Benchmark for Er2CrS4 (Pca21)

### Volume
| source | value | notes |
|---|---|---|
| r²SCAN | 20.75 Å³/atom | calculated |
| lab | 20.82 Å³/atom | 293 K, diffraction |
| lab | 21.09 Å³/atom | diffraction |